- ZrS₂ (P2₁/c), +0.8% biaxial strain in the (010) plane: GFN1-xTB (tight binding) mean atomic volume 21.3 Å³/atom
- cubic perovskite PbSnO₃ (Pm-3m): GGA-PBEsol calculated minimum direct band gap 2.469 eV; vs lab value: PbSnO3 (Fd-3m): band gap 2.8 eV (powder, UV-vis diffuse reflectance)
- ordered Si₀.₅Sn₀.₅ (P-6m2): PBEsol0 calculated band-gap energy 1.29 eV
- Cu3In2AlO6 (C2/m), +1.5% uniaxial strain along [001]: GGA-PBE (remark: doubtful) hole effective mass (harmonic mean over directions) 1.429 m₀
- ordered In₀.₇₅Ga₀.₂₅P (P-43m), -2.4% uniaxial strain along [110]: GGA-PBEsol min. optical phonon freq. at Γ (imag. as negative) 62.42 cm^-1
- beta-SiBr₄, at 0.5 GPa: PBEsol+D3(BJ) conduction-band effective mass 1.14 m₀
- Sn₂GeSe₃ (P-3m1): GGA-PBE mean atomic volume 26.3 Å³/atom
- Nb (Im-3m), -1% biaxial strain in the (001) plane: optB88-vdW mean atomic volume 18.1 Å³/atom; vs lab value: unstrained Nb (Im-3m): volume 17.98 Å³/atom (diffraction)
- SnVS₂Se₂ (P-6m2): PBE+D3(BJ) electronic DOS in a window of about ±0.2 eV centered on the Fermi energy 0.583 states/eV per atom
- ordered Sn₀.₂₅Si₀.₇₅O₂ (P3), +3% biaxial strain in the (0001) plane, other dimensions held: GGA-PBEsol conduction-band effective mass 0.77 m₀
- Cd4Hg2STe5 (P3m1): MACE-MPA-0 (machine-learned potential) formation enthalpy -0.37 eV atom⁻¹
- ordered HfVSi₁.₅Ge₀.₅ (Pm): GGA-PBE electronic DOS in a window of about ±0.2 eV centered on the Fermi energy 0.566 states/eV per atom
- ordered Ge₀.₃Si₀.₇ (Cm): GGA-PBE shortest bond length from Ge to its first coordination sphere 2.423 Å, longest Ge bond length in the first coordination shell 2.459 Å
- Ga₃TeSeS, freestanding sheet: GGA-PBE conduction-band effective mass 0.20 m₀
- CuAlTe₂ (R3m): GGA-PBE electronic DOS in a window of about ±0.2 eV centered on the Fermi energy 0.101 states/eV per atom
- MgZn2-type ZrOs₂: GGA-PBEsol electronic DOS in a window of about ±0.4 eV centered on the Fermi energy 0.902 states/eV per atom
- Ni5Pd (P-3m1): GGA-PBEsol electronic DOS in a window of about ±0.4 eV centered on the Fermi energy 1.631 states/eV per atom, spin polarisation in the vicinity of the Fermi level -65.97 %, largest local spin magnetic moment μ_spin 0.754 μ_B
- AsGa2BN4 (Pm), on the lattice of InGa2BN4: GGA-PBE calculated band-gap energy 0.50 eV
- Au₂In (P6₃/mmc): GGA-PBEsol electronic DOS in a window of about ±0.2 eV centered on the Fermi energy 0.245 states/eV per atom
- H₂CoSeO₅ (C2/c), -2% biaxial strain in the (001) plane: GGA-PBE mean atomic volume 10.8 Å³/atom
- tetragonal PbVO₃, spins ferromagnetic: optB86b-vdW (remark: doubtful: it includes the strain energy of another functional's geometry) formation enthalpy -2.09 eV atom⁻¹
- VNbCB (R3m), +2% uniaxial strain along [0001]: PET-MAD-S 1.6 (machine-learned potential) mean atomic volume 10.7 Å³/atom
- ReSTe (P-3m1), on the lattice of WSTe: PBE+D3(BJ) average distance from each atom to its closest neighbor 2.504 Å, mean bond length between the Re site and its 6 nearest neighbours 2.572 Å
- GeSi3 (R3m): GGA-PBE (remark: without LO-TO splitting) maximum zone-center phonon frequency (no LO-TO splitting) 482 cm^-1; vs lab value: Si0.75Ge0.25 (diamond-type random alloy, Fd-3m): highest zone-centre phonon 502 cm⁻¹ (film, 300 K, Raman scattering)